* SiO2 in Ima2: WC average volume per atom 17 Å³ per atom [measured: SiO2 (P3121): volume = 12.56 Å³/atom (diffraction)]
* Ca$_{2}$SnSb in Amm2, +1.6% biaxial strain parallel to (010): revTPSS electronic DOS in a window of about ±0.2 eV centered on the Fermi energy 0.577 states/eV per atom, average band velocity magnitude at E$_{F}$ 4.941 10⁵ m/s
* CaCdI4 in P2/m: LDA calculated band-gap energy 2.1 eV
* SrTi2B2O7 in R32, +3% uniaxial strain along [11-20]: PBEsol total magnetic moment per atom 0.2 μB per atom
* MnAu$_{2}$ in I4/mmm: PET-OMat-S (machine-learned potential) E$_{f}$ -0.1 eV per atom
* SbAlP$_{2}$ in P$\bar{4}$m2: RPBE average volume per atom 26 Å³ per atom
* cubic perovskite CaZrO$_{3}$, using the SrZrO$_{3}$ cell parameters: GW (G0W0 from PBE) calculated E$_{g}$ (direct) 5.186 eV
* MgFeCr$_{4}$O$_{8}$ in Imm2, [100] axis strained uniaxially by -0.75%: PBEsol total magnetic moment per atom 0.3 μB per atom
* 2H-NbS$_{2}$, using the NbSe$_{2}$ cell parameters: PBE+D3(BJ) ρλ figure of merit for c-axis transport 49.78 10⁻¹⁶ Ω m²
* GaBN$_{2}$ in P3m1: HSE06 calculated E$_{g}$ (direct) 4.747 eV
* HfZr3S8 in P-43m: PBEsol (remark: without LO-TO splitting) highest optical phonon frequency at Γ 381 cm-1
* Cd2ZnTe3 in Imm2: PBEsol average volume per atom 32 Å³ per atom